Simulation summary

r-BN (space group #160), atomically thin sheet, 4 layers | HSE06 | theoretical band-gap energy: 5.36 eV; vs measured: BN (R3m): optical gap = 6.15 eV (film, 1 layer, 4 K, deep-UV reflectance contrast)
Ga3AlP2As2 (space group Pm) | PBEsol | ΔE_f: -0.38 eV per atom
Hf3TaSi8 (space group #21), neutral Hf-site vacancy (next to 2 Hf, 10 Si and 2 Ta), 24-atom cell | r²SCAN | mean outward NN displacement Δr around the defect: -0.036 angstrom | maximum displacement of a host atom from its unrelaxed position: 0.235 angstrom
ScTaMnCo (space group #99), (110)-oriented surface, 6.5 Å film | PBEsol (remark: doubtful) | density of states within about 0.2 eV of the Fermi energy: 1.452 states/eV per atom
AuCu3-type LuPd3, neutral Lu-site vacancy, 32-atom cell, Lu-rich | PBEsol (remark: doubtful) | E_f: 5.81 eV
HfTiO4 (space group #5), (100)-oriented surface, 9.7 Å film | HSE06 | theoretical band-gap energy: 4.69 eV; vs measured: HfTiO4 (orthorhombic, Pbcn): optical gap = 3.42 eV (film, annealed, indirect allowed transition, XPS Hf:Ti 0.38:0.62, optical absorption)
hcp Ag, (10-10)-oriented surface, 7.5 Å film | LDA (remark: doubtful: it includes the strain energy of another functional's geometry) | surface formation energy: 1.19 J m⁻²; vs measured: Ag (Fm-3m): mean surface energy = 1.14 J/m² (crystal-vapor)
HfZrN2 (space group #187), (11-20)-oriented surface, 9.4 Å film | PBEsol | surface formation energy: 2.84 J m⁻²
PtNiGeSi (space group #11), (010)-oriented surface, 3.5 Å film | PBE | E_vac − E_F: 4.30 eV
Sn2SSe (space group #166), (11-20)-oriented surface, 8.3 Å film | HSE06@PBE | IP: 4.81 eV
TaWN2 (space group #156), (11-20)-oriented surface, 4.5 Å film | PBEsol | surface formation energy: 1.59 J m⁻²
SnSiO4 (space group #65), neutral Sn-site vacancy, under +1.5% of biaxial strain in the (001) plane ({001} on the underlying tetragonal axes), 24-atom cell, from the pure elements | SevenNet-0+D3(BJ) (machine-learned potential) | E_f: 8.74 eV